Calculations on NiMnP in P-62m with PBEsol yield a formation energy of -0.63 eV/atom.
Calculations on rock salt beryllium telluride with SCAN yield a density of states within about 0.2 eV of the Fermi level of 0.292 states/eV per atom, a mean Fermi velocity of 7.166 10⁵ m/s and an energy relative to the zinc blende structure of 567.5 meV/atom.
Calculations on a sheet of MoSSe with LAK (remark: doubtful) yield an electron affinity of 4.73 eV.
Calculations on zinc blende titanium monocarbide in F-43m, No. 216 with PET-OMat-S (machine-learned potential) yield a bulk modulus of 159 GPa. In the lab, TiC (NaCl structure, Fm-3m) shows a bulk modulus of 242 GPa (from elastic constants).
Calculations on δ-Al3Ni2 in P-3m1 with PBEsol yield a calculated band gap of 0.00 eV.
Calculations on bismuth selenide chloride in Pnma, No. 62 with PBE0@PBE yield a calculated smallest direct gap of 3.073 eV.
Calculations on Mn6PtNi5 in P2/m with PBE yield a density of states within about 0.4 eV of the Fermi level of 0.670 states/eV per atom, a spin polarisation near the Fermi level of -36.63 % and a largest spin moment on one atom of 3.631 μB.
With PBE, we obtain for MnFeAs in P-62m (+1.5% biaxial strain in the (10-10) plane) a volume of 13.3 Å³/atom. Measurements on unstrained MnFeAs (P-62m) find a volume of 13.38 Å³/atom (diffraction).